Simulation summary

crystal	space group	system	functional	remark	result	lab value
AuKC2	No. 123	-	DFT-LDA	-	cell volume per atom 21.8 Å³/atom	-
ordered PtS0.5Se0.5	No. 115	-	DFT (r2SCAN)	-	calculated band gap Eg 0.44 eV	-
MoHf3C4	No. 47	-	hybrid DFT (HSE06)	doubtful: it includes the strain energy of another functional's geometry	enthalpy of formation -0.74 eV per atom	-
ordered Mg0.125Zn0.875O	No. 156	biaxially strained by -3% in the (0001) plane	DFT (PBEsol)	doubtful	static dielectric constant κ 9.0	-
In3Sc6CdMg2	No. 12	-	DFT (r2SCAN)	-	average DOS within approximately ±0.4 eV of the Fermi level 0.799 states/eV per atom; maximum phonon frequency at Γ (simulation cell) 286.4 cm-1	-
NiPdF6	No. 148	-	LDA+U+SOC	-	maximum local spin moment 1.827 Bohr magnetons; maximum absolute local orbital moment 0.298 Bohr magnetons	-
CaF2-type CrO2	-	-	SCAN+rVV10	-	cell volume per atom 8.4 Å³/atom	CrO2 (P42/mnm): volume = 9.50 Å³/atom (diffraction)
Mo3Nb2	No. 139	-	r2SCAN+D3(BJ)+SOC	-	average DOS within approximately ±0.2 eV of the Fermi level 0.518 states/eV per atom	-